Computed values

Rb<sub>2</sub>TaNbO<sub>6</sub> (Fm-3m)
functional: GW (G0W0 from PBE)
calculated direct band gap: 2.552 eV

Sc<sub>2</sub>InN<sub>3</sub> (P-3m1), at 4.5 GPa
functional: GGA-PBE
calculated direct band gap: 2.105 eV

AgCuSnBi (P3m1)
functional: MACE-MPA-0 (machine-learned potential)
elastic stiffness c44: 21.86 GPa
VRH Poisson's ratio: 0.360
longitudinal wave velocity of the polycrystalline aggregate: 2.851 km/s
transverse wave speed c<sub>T</sub> in a polycrystalline solid: 1.333 km/s
Debye temperature Θ<sub>D</sub> from the average sound velocity: 156.8 K

Co<sub>3</sub>Ni<sub>4</sub>Sn<sub>4</sub> (P3m1)
functional: MACE-MPA-0 (machine-learned potential)
mean atomic volume: 15 Å³ per atom

pyrite-type PtSb<sub>2</sub> (Pa-3), (001) in-plane biaxial strain of +3%
functional: r2SCAN+rVV10
density of states within about 0.4 eV of the Fermi energy: 0.192 states/eV per atom

Eu3Pd13B2 (P6/mmm)
functional: PBE+U
ΔE<sub>f</sub>: -0.5 eV atom⁻¹

LaLuAl<sub>2</sub>O<sub>6</sub> (Imm2), under biaxial strain of -1.5% in the (100) plane, other dimensions fixed
functional: GGA-PBEsol
remark: doubtful
reciprocal of the direction-averaged inverse hole effective mass: 1.051 m_0

La<sub>3</sub>ScO<sub>6</sub> (Pm)
functional: GGA-PBEsol
remark: doubtful: it relaxed to a cell whose proportions differ from the given one's by over 8%
ΔE<sub>f</sub>: -3.5 eV atom⁻¹

Cs<sub>2</sub>Zn<sub>3</sub>N<sub>2</sub>Te (P6/mmm)
functional: GGA-PBE
mean atomic volume: 31 Å³ per atom

In<sub>3</sub>AlB<sub>2</sub>N<sub>6</sub> (Cm)
functional: GGA-PBEsol
reciprocal of the direction-averaged inverse hole effective mass: 0.386 m_0

HfVS<sub>4</sub> (Pc)
functional: GGA-PBEsol
density of states within about 0.4 eV of the Fermi energy: 0.289 states/eV per atom
spin polarization P close to the Fermi level: 84.54 %
highest spin magnetic moment among all atomic sites: 1.448 μB

BiTaO<sub>4</sub> (P-4m2)
functional: GGA-PBE
mean atomic volume: 13 Å³ per atom
experiment: BiTaO4 (Pnna): volume 13.72 Å³/atom (diffraction)

InAl<sub>2</sub>Sb<sub>3</sub> (Imm2)
functional: GGA-PBE
mean atomic volume: 32 Å³ per atom

PbGe (P6<sub>3</sub>mc), (11-20) in-plane biaxial strain of +0.75%
functional: LAK
mean atomic volume: 35 Å³ per atom

MoAg (Cmmm), under biaxial strain of +2.4% in the (010) plane, other dimensions fixed
functional: PW91
remark: doubtful: it relaxed to a cell whose proportions differ from the given one's by over 8%
density of states within about 0.2 eV of the Fermi energy: 0.759 states/eV per atom
average Fermi velocity: 5.039 10⁵ m/s
elastic strain energy: 18.72 meV/atom
direction-averaged in-plane stress σ<sub>ip</sub> (positive for tension): 7.204 GPa

Sc2Fe17C3 (R-3m)
functional: GGA-PBEsol
density: 7.323 g/cm^3
average nearest-neighbor distance: 2.015 Å
lattice parameter a: 8.294 Å
length of lattice vector c: 12.28 Å
average nearest-neighbor distance at the 3-coordinate Sc site: 2.395 Å

CdMnSSe (P3m1), NSP calculation
functional: PBE+D2
remark: doubtful: it includes the strain energy of another functional's geometry
energy relative to the FM-initialized state: 1626 meV per Mn atom

α-SnS (Pnma)
functional: rev-vdW-DF2
average electron effective mass: 0.19 m_0
experiment: electron mass 0.45 m_e (orthorhombic, density-of-states)

SrSc<sub>2</sub>SnO<sub>6</sub> (R32)
functional: rigid-ion Morse (force field)
mean atomic volume: 13 Å³ per atom

BiSbSe<sub>3</sub>, 2D sheet
functional: GGA-PBEsol
average nearest-neighbor distance: 2.847 Å
distance between the outermost atomic planes: 6.918 Å
lattice parameter a: 4.054 Å
mean radius of the first coordination shell around the selenium site: 2.913 Å

K2S2O4ClF (Pm), -2% uniaxial strain along [100]
functional: SevenNet-l3i5 (machine-learned potential)
elastic strain energy: 0.439 meV/atom
axial stress under uniaxial loading (tensile positive): -0.320 GPa

In<sub>5</sub>Ga<sub>3</sub>P<sub>3</sub>Sb<sub>5</sub> (Pm)
functional: PET-OMAD-S (machine-learned potential)
mean atomic volume: 29 Å³ per atom

MgFeO<sub>2</sub> (R-3m)
functional: GGA-PBEsol
ΔE<sub>f</sub>: -1.8 eV atom⁻¹

Ga<sub>2</sub>AlN<sub>3</sub> (Immm), -2% uniaxial deformation along [100]
functional: DFT-LDA
mean atomic volume: 9 Å³ per atom

Ba2ZrHfO6 (P4/mmm), at 8 GPa
functional: PET-OMAD-S (machine-learned potential)
mean atomic volume: 14 Å³ per atom

anatase TiO<sub>2</sub> (I4<sub>1</sub>/amd), (001) in-plane biaxial strain of -1.5%
functional: GFN1-xTB (tight binding)
mean atomic volume: 10 Å³ per atom
experiment: unstrained TiO2 (I41/amd): volume 11.35 Å³/atom (298 K, diffraction)

SnPtS<sub>3</sub>Se, 2D sheet, uniaxial strain of +1.5% parallel to the shortest primitive vector
functional: GGA-PBE
elastic strain energy: 1.886 meV/atom
uniaxial membrane stress (negative in compression): 1.059 N/m

Ba<sub>3</sub>ZrTi<sub>2</sub>O<sub>9</sub> (P4/mmm), (100) in-plane biaxial strain of +3%
functional: SevenNet-0 (machine-learned potential)
mean atomic volume: 15 Å³ per atom

SrTiO<sub>3</sub> (Amm2), [001] axis strained by +3%, remaining dimensions unchanged
functional: r2SCAN meta-GGA
elastic strain energy: 8.010 meV/atom
axial stress under uniaxial loading (tensile positive): 7.044 GPa

Li<sub>2</sub>BiNbO<sub>6</sub> (R-3), under biaxial strain of +1% in the (0001) plane, other dimensions fixed
functional: HSE06@PBE
calculated energy gap: 2.6 eV

Ag<sub>3</sub>CuNi<sub>2</sub>Sn<sub>2</sub> (Pm), shear strain of +2.25% between the [100] and [010] directions
functional: GGA-PBEsol
average nearest-neighbor distance: 2.669 Å
minimum first-shell distance around Cu: 2.631 Å
longest Cu–X distance (X = first-shell neighbor): 3.017 Å

ScYO3 (R32)
functional: r2SCAN meta-GGA
remark: doubtful
average electron effective mass: 2.53 m_0